Calculated properties

crystal	space group	case	experimental value	functional	result
YScGa2	No. 38	-	-	HSE06	ΔHf -0.71 eV atom⁻¹
Y4CNS2	No. 10	-	-	r2SCAN	cell parameter a 6.354 Å; b lattice parameter 3.672 Å; c 6.629 Å; mass per unit volume 5.051 g/cm3; mean nearest-neighbour distance 2.568 Å; β (conventional cell) 108.7 deg
CuCdHgAs2O8	No. 1	-	-	r2SCAN+D3(BJ)	largest single-site spin moment (m_max) 0.691 μ_B
MgZrAuPd	F-43m	-	-	PBEsol	compression modulus 133 GPa
Ti2N	No. 59	-	Ti2N (I41/amd): volume = 12.58 Å³/atom (diffraction)	r2SCAN	volume 12.5 Å^3/atom
Sc3N2	No. 164	-	-	PET-OMat-S (machine-learned potential)	ΔHf -1.60 eV atom⁻¹
Pt2IrAg	No. 47	-	-	MACE-MPA-0 (machine-learned potential)	Hill-averaged shear modulus GH 67.29 GPa; Young's modulus E in the Hill approximation 180.7 GPa; νH 0.343; speed of sound (longitudinal, polycrystalline) 3.921 km s⁻¹; polycrystalline transverse sound velocity 1.919 km s⁻¹; Debye temperature derived from elastic moduli 256.4 K
CdMgZn3S2Te3	Cm	-	-	HSE06	calculated Eg 2.20 eV
Ti4WNi3	No. 123	-	-	HSE06	volume 14.0 Å^3/atom
AuNi2Sn	No. 123	-	-	PBEsol	elastic constant C13 158.5 GPa; elastic constant C33 197.0 GPa; elastic constant C44 82.53 GPa; Drude plasma energy ħω_p averaged over directions 4.419 eV; ħω_p,ab 4.700 eV; ωp ∥ c 3.796 eV
Mg5CdHfO8	No. 71	-	-	r2SCAN	volume 11.1 Å^3/atom
In5As2Sb3	R3m	+1.5% biaxial strain in the (11-20) plane, other dimensions held	unstrained InAs0.4Sb0.6 (alloy, F-43m): optical gap = 0.1 eV (298 K, approximate composition of gap minimum; may be raised by Moss-Burstein shift, optical absorption)	r2SCAN+D4	calculated Eg 0.00 eV